DFT results

DFT-PBE gives TiMn₂ Laves phase a cell volume per atom of 12.6 Å³/atom. Experimentally, it has a volume of 13.38 Å³/atom (diffraction).

BEEF-vdW predicts that RTP (RbTiO(PO₄)) has a cell volume per atom of 14.5 Å³/atom. Experiment gives it a volume of 13.91 Å³/atom (293 K, diffraction).

DFT (LDA) predicts that DyCuGe (space group #186) has a cell volume per atom of 17.5 Å³/atom.

MS2 predicts that rhombohedral GeTe has a cell volume per atom of 26.0 Å³/atom. Measurements on GeTe (Fm-3m) find a volume of 27.27 Å³/atom (diffraction).

HSE06+D3 predicts that half-Heusler TiCoSn has a cell volume per atom of 16.8 Å³/atom. As measured, it has a volume of 18.08 Å³/atom (diffraction).

r2SCAN+D4 predicts that LaSbS₂Br₂ (space group #14) has a cell volume per atom of 28.6 Å³/atom. Measurements on LaSbS2Br2 (P21/c) find a volume of 28.48 Å³/atom (diffraction).

HSE06+D3 gives Li₂WO₃(TeO₃) (space group #14) a cell volume per atom of 11.6 Å³/atom. In the lab, it shows a volume of 12.21 Å³/atom (293 K, diffraction).

DFT-r2SCAN gives CaTaO2N (space group Pmc21) a cell volume per atom of 12.3 Å³/atom.